{"formula": "Pd3Au3In2", "sg": "Pmmm, no. 47", "xc": "AM05", "remark": "doubtful: it includes the strain energy of another functional's geometry", "enthalpy of formation [eV/atom]": -0.37}
{"formula": "C6F8O4", "sg": "P-1, no. 2", "case": "at 1.5 gigapascals", "xc": "TPSSh", "calculated direct gap Eg,dir [eV]": 4.110}
{"formula": "CdSn3O4", "sg": "I4mm, no. 107", "case": "at 8 gigapascals", "xc": "PBE0", "calculated band-gap energy [eV]": 1.37}
{"formula": "Co3Ni", "sg": "R-3m, no. 166", "case": "biaxially strained by -1.5% in the (0001) plane", "xc": "MACE-MPA-0 (machine-learned potential)", "strain-induced change in total energy [meV atom⁻¹]": 7.259, "direction-averaged in-plane stress σip (positive for tension) [GPa]": -7.409}
{"formula": "Ca2SnO4 (calcium orthostannate)", "sg": "Pbam, no. 55", "measured": "volume 13.02 Å³/atom (diffraction)", "xc": "PET-MAD-S 1.6 (machine-learned potential)", "cell volume per atom [A^3/atom]": 13.0}
{"formula": "Hf2TiS4Se2", "sg": "Cm, no. 8", "case": "biaxially strained by +0.5% in the (001) plane", "xc": "MACE-MPA-0+D3(BJ) (machine-learned potential)", "strain-induced change in total energy [meV atom⁻¹]": 0.538, "direction-averaged in-plane stress σip (positive for tension) [GPa]": 0.795}
{"formula": "BaC4O4 (barium squarate)", "sg": "I41/amd, no. 141", "xc": "HSE06 hybrid DFT", "calculated band-gap energy [eV]": 5.67}
{"formula": "CsGaCl3", "sg": "Fm-3m, no. 225", "xc": "r2SCAN meta-GGA", "enthalpy of formation [eV/atom]": -1.64}
{"formula": "Cs5CoSeO2", "sg": "P4/mmm, no. 123", "xc": "MACE-MPA-0 (machine-learned potential)", "Voigt–Reuss–Hill shear modulus [GPa]": 8.32, "E_Hill [GPa]": 21.60, "elastic tensor component C11 [GPa]": 32.90, "elastic tensor component C12 [GPa]": 10.06, "elastic tensor component C13 [GPa]": 9.25, "elastic tensor component C33 [GPa]": 37.86}
{"formula": "Ba2Ir3Pt", "sg": "C2/c, no. 15", "xc": "BLYP", "remark": "doubtful: it includes the strain energy of another functional's geometry", "energy relative to the ordered R-3m structure [meV atom⁻¹]": -1.277}
{"formula": "LiSeAsS", "sg": "Cm, no. 8", "case": "biaxially strained by +1% in the (100) plane", "xc": "HSE06 hybrid DFT", "lowest photon energy hν with α ≥ 10 μm⁻¹ [eV]": 1.008, "spectral reflectance at 589 nm [%]": 39.72, "refractive index at a wavelength of 589 nm": 3.395, "imaginary refractive index (589 nm)": 1.792, "refractive index at a wavelength of 193 nm": 2.371, "imaginary refractive index (193 nm)": 1.435}
{"formula": "In2AlP2As", "sg": "P3m1", "case": "+0.8% biaxial strain in the (0001) plane", "xc": "r2SCAN meta-GGA", "hole conductivity effective mass (directional harmonic mean) [m₀]": 0.209, "strain-induced change in total energy [meV atom⁻¹]": 1.442, "direction-averaged in-plane stress σip (positive for tension) [GPa]": 1.173}
{"formula": "Co3Pt2Cu", "sg": "C2/m", "xc": "MACE-MPA-0 (machine-learned potential)", "Voigt–Reuss–Hill shear modulus [GPa]": 85.25, "E_Hill [GPa]": 224.4, "polycrystalline Poisson's ratio ν (Hill average)": 0.316, "longitudinal sound speed in the polycrystalline material [km s⁻¹]": 4.861, "transverse elastic wave velocity in the polycrystal [km s⁻¹]": 2.519, "θD from elastic constants [K]": 357.1}
{"formula": "Ca6SnSiO2", "sg": "P4/mmm, no. 123", "case": "biaxially strained by +2.4% in the (110) plane", "xc": "SevenNet-l3i5 (machine-learned potential)", "cell volume per atom [A^3/atom]": 22.6}
{"formula": "monoclinic tungsten trioxide", "sg": "P21/c, no. 14", "xc": "HSE06 hybrid DFT", "remark": "doubtful", "hole conductivity effective mass (directional harmonic mean) [m₀]": 1.695}
{"formula": "Hf5MnRh4", "sg": "P4/mmm", "xc": "TM", "remark": "doubtful", "DOS near EF (about ±0.2 eV) [states/eV per atom]": 0.776}
{"formula": "C8H5BrN2O6", "sg": "P-1", "xc": "r2SCAN+D3(BJ)", "cell volume per atom [A^3/atom]": 11.1}
{"formula": "BaSrGa2H10", "sg": "Imm2, no. 44", "xc": "DFT (PBEsol)", "effective mass of electrons [m₀]": 0.31}
{"formula": "K4In4As3P", "sg": "P1, no. 1", "xc": "r2SCAN meta-GGA", "cell volume per atom [A^3/atom]": 30.7}
{"formula": "Pd3Cu3Sn2", "sg": "Pmmm, no. 47", "xc": "r2SCAN meta-GGA", "bulk modulus K [GPa]": 149}
{"formula": "FeSe4", "sg": "C2/m", "case": "on the lattice of RuSe4", "xc": "TASK", "remark": "doubtful: the average over energy may be far from the value at the Fermi level itself, and can even change the other way", "DOS near EF (about ±0.2 eV) [states/eV per atom]": 0.206}
{"formula": "Li2MnSnSe4", "sg": "I-4", "measured": "Li2MnSnSe4 (orthorhombic): band gap 2.03 eV", "xc": "HSE12s", "calculated band-gap energy [eV]": 2.66}
{"formula": "In2AsPO6", "sg": "R3m", "xc": "vdW-DF2", "calculated direct gap Eg,dir [eV]": 2.411}
{"formula": "MgY2Se4", "sg": "Ama2, no. 40", "xc": "r2SCAN meta-GGA", "cell volume per atom [A^3/atom]": 33.2}
{"formula": "SiBi4Te7", "sg": "P-3m1", "case": "-0.75% biaxial strain in the (0001) plane", "xc": "GFN1-xTB (tight binding)", "strain-induced change in total energy [meV atom⁻¹]": 0.497, "direction-averaged in-plane stress σip (positive for tension) [GPa]": -0.380}
{"formula": "SnGeBi4Te8", "sg": "Cm, no. 8", "case": "-1.5% axial strain in the [010] direction", "xc": "rev-vdW-DF2", "cell volume per atom [A^3/atom]": 33.3}
{"formula": "ThPb", "sg": "I41/amd, no. 141", "xc": "r2SCAN meta-GGA", "enthalpy of formation [eV/atom]": -0.37}
{"formula": "Au2Cu7Sn3", "sg": "P3m1, no. 156", "case": "at the lattice parameters of Ni2Cu7Sn3", "xc": "r2SCAN meta-GGA", "DOS near EF (about ±0.4 eV) [states/eV per atom]": 0.193}
{"formula": "TiNb2Ga3", "sg": "Cmmm, no. 65", "case": "at the lattice parameters of TiV2Ga3", "xc": "DFT (PBEsol)", "DOS near EF (about ±0.2 eV) [states/eV per atom]": 0.349, "Voigt–Reuss–Hill shear modulus [GPa]": 77.73, "E_Hill [GPa]": 210.5, "polycrystalline Poisson's ratio ν (Hill average)": 0.354, "longitudinal sound speed in the polycrystalline material [km s⁻¹]": 6.267, "transverse elastic wave velocity in the polycrystal [km s⁻¹]": 2.979}
{"formula": "TaNi3AlGa", "sg": "P4mm, no. 99", "xc": "DFT (PBEsol)", "spectral reflectance at 589 nm [%]": 39.57, "refractive index at a wavelength of 589 nm": 2.666, "imaginary refractive index (589 nm)": 2.051, "refractive index at a wavelength of 193 nm": 1.679, "imaginary refractive index (193 nm)": 2.599}
{"formula": "Sn3Ge2Si", "sg": "P3m1, no. 156", "xc": "r2SCAN meta-GGA", "enthalpy of formation [eV/atom]": 0.13}
{"formula": "CaFe2Si2", "sg": "I4/mmm", "case": "-3% uniaxial strain along [001]", "xc": "SOGGA11", "magnetization M [μB/atom]": 0.00}